DFT results

- AuAlS2 (R3m): r2SCAN formation energy -0.67 eV atom⁻¹
- tetradymite Bi2Te2S: B1WC computed band gap 0.76 eV; vs measured: band gap = 0.22 eV (polycrystal, from the Seebeck coefficient against temperature)
- PdNiInBi (P4mm): SevenNet-0 (machine-learned potential) elastic modulus C11 81.62 GPa, elastic modulus C12 83.70 GPa, elastic modulus C13 80.84 GPa, elastic modulus C33 118.3 GPa, elastic modulus C44 -47.04 GPa
- Pb4Sn3S7 (Imm2): HSE06 computed band gap 0.22 eV